Calculated properties

1. MgTa2O6 (Pmn21), (010) surface, 11.0 Å film: HSE06@PBE E_vac − E_VBM 8.42 eV
2. Zr4SeS7, two-dimensional crystal: r2SCAN E_vac − E_VBM 6.65 eV
3. hafnium zirconium sulfide (HfZrS4) (C2/m), two-dimensional crystal, 2 layers: PBE0@PBE E_vac − E_VBM 7.23 eV
4. SnGeS2Se2 (Pm), two-dimensional crystal, 2 layers: LDA (remark: doubtful) E_vac − E_VBM 5.90 eV
5. zinc-blende indium monophosphide(110) slab, 12.5 Å film: PBE+D3(BJ) E_vac − E_VBM 5.19 eV [observed: ionisation energy = 5.85 eV ((110) face, photoemission)]
6. orthorhombic calcium dichloride(001) slab (Pnnm), 6.2 Å film: r2SCAN E_vac − E_VBM 6.82 eV
7. zinc-blende titanium(IV) carbide(110) slab (F-43m), 10.0 Å film: HSE06 E_vac − E_VBM 3.98 eV
8. rock-salt KCl (Fm-3m), (001) surface, 18.7 Å film: AM05 E_vac − E_VBM 6.17 eV [observed: KCl (Fm-3m): ionisation energy = 8.6 eV (slow-electron absorption)]